HSE predicts that magnesium dititanate (MgTi$_2$O$_5$) (C2/c, #15) has a computed lowest direct bandgap of 4.49 eV and a bandgap calculated with spin–orbit coupling (SOC) of 4.35 eV. In experiments on MgTi2O5 (alloy, Cmcm), the band gap is 3.4 eV. In experiments on MgTi2O5 (pseudobrookite, Cmcm), the band gap is 3.4 eV.